RbScGeCl6 in P312 (-1.5% biaxial strain in the (10-10) plane) was studied in HSE06 (remark: doubtful: two programs disagree under PBEsol), where its lattice constant c equals 7.156 Å. Within GGA-PBEsol, AgH₆IrPb in P3m1, #156 is found to have a hole mass (harmonic mean over directions) of 0.663 m_e, an elastic constant C11 of 63.50 GPa, an elastic constant C12 of 59.51 GPa, an elastic constant C13 of 9.35 GPa and an elastic constant C33 of 39.50 GPa. Cd5Hg3S8 in P3m1 was studied in GGA-PBEsol (remark: doubtful: the gap is so narrow that the bands may be inverted), where its mean electron mass equals 0.05 electron masses. Within mBEEF, Cd₂Hg₂SSe₂Te in P1, #1 is found to have a hole mass (harmonic mean over directions) of 0.111 m_e. Within HSE06, AgAlS₂ in P3m1, #156 (shear strain of +2.25% between the [0001] and [112̄0] directions) is found to have a mean distance to the nearest neighbour of 2.408 Å, a shortest distance from Al to its first shell of neighbours of 2.371 Å and a longest distance from Al to its first shell of neighbours of 2.463 Å. Within HSE06, BiCsKScTe₄ in P2/m, #10 (remark: doubtful) is found to have a mean electron mass of 0.28 electron masses. In the lab, Si3P4 (P-43m) shows a = 5.04 Å (nanostructure, powder X-ray diffraction). pseudocubic Si3P4 in P-43m was studied in r²SCAN, where its lattice constant a equals 5.076 Å, its density equals 2.643 g/cm³ and its mean distance to the nearest neighbour equals 2.271 Å. Within GGA-PBEsol, PdAuAgIn in I-4m2 is found to have a density of states within about 0.2 eV of the Fermi level of 0.382 states/eV per atom, a mean Fermi velocity of 9.014 10⁵ m/s, a shear modulus (Hill average) of 31.12 GPa, a Young's modulus (Hill average) of 87.03 GPa, an elastic constant C11 of 166.6 GPa and an elastic constant C12 of 122.8 GPa.